{"compound": "PdNiGe2", "space_group": "P21/m", "system": "-3.6% uniaxial strain along [001]", "method": "DFT (r2SCAN)", "lattice constant a [Å]": 5.596, "lattice constant b [Å]": 3.577, "lattice constant c [Å]": 5.833, "density [g/cm³]": 8.829, "mean distance to the nearest neighbour [Å]": 2.387, "shortest distance from Pd to its first shell of neighbours [Å]": 2.499}
{"compound": "NbSn2S6", "space_group": "R-3", "method": "r²SCAN+rVV10", "lattice constant a [Å]": 6.346, "lattice constant c [Å]": 17.50, "density [g/cm³]": 4.266, "mean distance to the nearest neighbour [Å]": 2.508}
{"compound": "Bi2Te3-type In2Te3", "system": "at 2 GPa", "experiment": "In2Te3 (F-43m) at ambient pressure: density 5.78 g/cm³ (300 K); In2Te3 (tetradymite type, R-3m): a = 4.27, c = 29.65 Å (high-pressure phase)", "method": "r²SCAN+D3(BJ)", "lattice constant a [Å]": 4.225, "lattice constant c [Å]": 28.45, "density [g/cm³]": 6.935, "mean distance to the nearest neighbour [Å]": 2.910, "shortest distance from In to its first shell of neighbours [Å]": 2.862, "longest distance from In to its first shell of neighbours [Å]": 3.101}
{"compound": "Ge5Si4C", "space_group": "Imm2", "system": "at 10 GPa", "method": "DFT (r2SCAN)", "lattice constant a [Å]": 3.649, "lattice constant b [Å]": 3.694, "lattice constant c [Å]": 26.07, "density [g/cm³]": 4.607, "mean distance to the nearest neighbour [Å]": 2.221, "shortest distance from Ge to its first shell of neighbours [Å]": 2.115}
{"compound": "NiB4", "space_group": "R-3m", "method": "DFT (r2SCAN)", "lattice constant a [Å]": 2.903, "lattice constant c [Å]": 14.95, "density [g/cm³]": 4.654, "mean distance to the nearest neighbour [Å]": 1.754, "shortest distance from Ni to its first shell of neighbours [Å]": 2.067, "longest distance from Ni to its first shell of neighbours [Å]": 2.086}
{"compound": "Ti4NbW3Cu4", "space_group": "P-1", "method": "DFT (r2SCAN)", "lattice constant a [Å]": 6.327, "lattice constant b [Å]": 6.329, "lattice constant c [Å]": 9.405, "density [g/cm³]": 10.20, "mean distance to the nearest neighbour [Å]": 2.638, "shortest distance from Nb to its first shell of neighbours [Å]": 2.719}
{"compound": "C14H4Br10", "space_group": "P-1", "system": "at 3 GPa", "experiment": "C14H4Br10 (P-1): a = 7.864, b = 7.97, c = 9.116 Å (273 K, X-ray diffraction, on the paper's own axes)", "method": "HSE06+D3", "lattice constant a [Å]": 7.235, "lattice constant b [Å]": 7.812, "lattice constant c [Å]": 8.787, "density [g/cm³]": 3.734, "mean distance to the nearest neighbour [Å]": 1.496, "shortest distance from H to its first shell of neighbours [Å]": 1.088}
{"compound": "normal spinel MgAl2O4", "system": "+0.75% uniaxial strain along [111]", "experiment": "unstrained MgAl2O4 (spinel, Fd-3m): a = 8.08 Å (299 K, X-ray diffraction), density 3.6 g/cm³ (298 K)", "method": "hybrid DFT (HSE06)", "lattice constant a [Å]": 8.091, "density [g/cm³]": 3.568, "mean distance to the nearest neighbour [Å]": 1.921, "shortest distance from Al to its first shell of neighbours [Å]": 1.915, "longest distance from Al to its first shell of neighbours [Å]": 1.921, "mean transverse strain [%]": -0.145}
{"compound": "Ti2Pt3Ni3", "space_group": "Pmmm", "system": "-0.5% uniaxial strain along [010]", "method": "DFT (r2SCAN)", "lattice constant a [Å]": 3.723, "lattice constant b [Å]": 3.777, "lattice constant c [Å]": 7.575, "density [g/cm³]": 13.36, "mean distance to the nearest neighbour [Å]": 2.619, "shortest distance from Pt to its first shell of neighbours [Å]": 2.605}
{"compound": "LiSn2Cl5", "space_group": "P1", "system": "+3% biaxial strain in the (001) plane", "method": "DFT-PBEsol", "lattice constant a [Å]": 5.707, "lattice constant b [Å]": 6.699, "lattice constant c [Å]": 6.750, "density [g/cm³]": 3.137, "mean distance to the nearest neighbour [Å]": 2.550, "shortest distance from Cl to its first shell of neighbours [Å]": 2.415}
{"compound": "InGa3P2As2", "space_group": "P3m1", "method": "DFT (r2SCAN)", "lattice constant a [Å]": 3.998, "lattice constant c [Å]": 13.21, "density [g/cm³]": 4.867, "mean distance to the nearest neighbour [Å]": 2.417}
{"compound": "Te2Se", "space_group": "R3m", "system": "-2.4% biaxial strain in the (0001) plane", "method": "HSE06+D3", "lattice constant a [Å]": 3.939, "lattice constant c [Å]": 19.91, "density [g/cm³]": 6.221, "mean distance to the nearest neighbour [Å]": 2.850, "shortest distance from Te to its first shell of neighbours [Å]": 2.795, "longest distance from Te to its first shell of neighbours [Å]": 2.959}
{"compound": "Ti3B2O", "space_group": "C2/m", "method": "DFT (r2SCAN)", "lattice constant a [Å]": 5.393, "lattice constant b [Å]": 9.358, "lattice constant c [Å]": 5.433, "density [g/cm³]": 4.653, "mean distance to the nearest neighbour [Å]": 2.197, "β of the conventional cell [°]": 109.4}
{"compound": "ScZr2Au3Al3", "space_group": "Amm2", "system": "+2% biaxial strain in the (001) plane", "method": "DFT (r2SCAN)", "lattice constant a [Å]": 4.197, "lattice constant b [Å]": 12.01, "lattice constant c [Å]": 6.745, "density [g/cm³]": 8.785, "mean distance to the nearest neighbour [Å]": 2.704, "shortest distance from Zr to its first shell of neighbours [Å]": 2.894}
{"compound": "Hf2Ti2MoIr3", "space_group": "I-4m2", "system": "+1% biaxial strain in the (001) plane", "method": "DFT (r2SCAN)", "lattice constant a [Å]": 4.581, "lattice constant c [Å]": 12.52, "density [g/cm³]": 14.23, "mean distance to the nearest neighbour [Å]": 2.766, "shortest distance from Ti to its first shell of neighbours [Å]": 2.763, "longest distance from Ti to its first shell of neighbours [Å]": 3.240}
{"compound": "ordered CdBe2Se1.5Te1.5", "space_group": "P3m1", "system": "+0.8% biaxial strain in the (0001) plane", "method": "hybrid DFT (HSE06)", "lattice constant a [Å]": 4.048, "lattice constant c [Å]": 20.08, "density [g/cm³]": 5.131, "mean distance to the nearest neighbour [Å]": 2.391, "shortest distance from Cd to its first shell of neighbours [Å]": 2.598, "longest distance from Cd to its first shell of neighbours [Å]": 2.776}
{"compound": "ordered Mg0.5Zn0.5O", "space_group": "C2/m", "system": "+3% biaxial strain in the (001) plane", "method": "DFT (r2SCAN)", "lattice constant a [Å]": 20.24, "lattice constant b [Å]": 3.088, "lattice constant c [Å]": 5.090, "density [g/cm³]": 5.097, "mean distance to the nearest neighbour [Å]": 2.104, "shortest distance from Zn to its first shell of neighbours [Å]": 2.109}
{"compound": "CrPt6Au", "space_group": "P4/mmm", "system": "spins ferromagnetic", "method": "DFT (r2SCAN)", "lattice constant a [Å]": 3.932, "lattice constant c [Å]": 7.926, "density [g/cm³]": 19.24, "mean distance to the nearest neighbour [Å]": 2.740}
{"compound": "Rb2FeF5", "space_group": "P4/mmm", "system": "-1.5% uniaxial strain along [001]", "method": "hybrid DFT (HSE06)", "lattice constant a [Å]": 6.336, "lattice constant c [Å]": 3.906, "density [g/cm³]": 3.407, "mean distance to the nearest neighbour [Å]": 2.190, "shortest distance from F to its first shell of neighbours [Å]": 1.918, "longest distance from F to its first shell of neighbours [Å]": 1.953}
{"compound": "C20H8S2", "space_group": "P21/c", "experiment": "a = 9.659, b = 4.373 Å (single crystal, 173 K, single-crystal X-ray diffraction, on the paper's own axes)", "method": "HSE06+D3", "lattice constant a [Å]": 9.641, "lattice constant b [Å]": 4.440, "lattice constant c [Å]": 17.00, "density [g/cm³]": 1.583, "mean distance to the nearest neighbour [Å]": 1.248, "β of the conventional cell [°]": 115.7}
{"compound": "NbCu", "space_group": "P4/nmm", "method": "DFT (r2SCAN)", "lattice constant a [Å]": 3.272, "lattice constant c [Å]": 5.675, "density [g/cm³]": 8.555, "mean distance to the nearest neighbour [Å]": 2.642}
{"compound": "ordered In0.5Ga0.5P0.5Sb0.5", "space_group": "R3m", "system": "-3% uniaxial strain along [11-20]", "method": "DFT (r2SCAN)", "lattice constant a [Å]": 4.250, "lattice constant c [Å]": 42.39, "density [g/cm³]": 5.182, "mean distance to the nearest neighbour [Å]": 2.546, "shortest distance from Sb to its first shell of neighbours [Å]": 2.651, "longest distance from Sb to its first shell of neighbours [Å]": 2.782}
{"compound": "SrCaIrGaO6", "space_group": "Cm", "system": "+2% uniaxial strain along [001]", "method": "DFT (r2SCAN)", "lattice constant a [Å]": 9.500, "lattice constant b [Å]": 5.440, "lattice constant c [Å]": 5.660, "density [g/cm³]": 6.838, "mean distance to the nearest neighbour [Å]": 2.059, "shortest distance from Sr to its first shell of neighbours [Å]": 2.450}
{"compound": "WMoSSe3", "space_group": "P21/m", "system": "at 0.5 GPa", "method": "r²SCAN+D3(BJ)", "lattice constant a [Å]": 5.649, "lattice constant b [Å]": 3.264, "lattice constant c [Å]": 12.82, "density [g/cm³]": 7.712, "mean distance to the nearest neighbour [Å]": 2.461, "shortest distance from Mo to its first shell of neighbours [Å]": 2.410}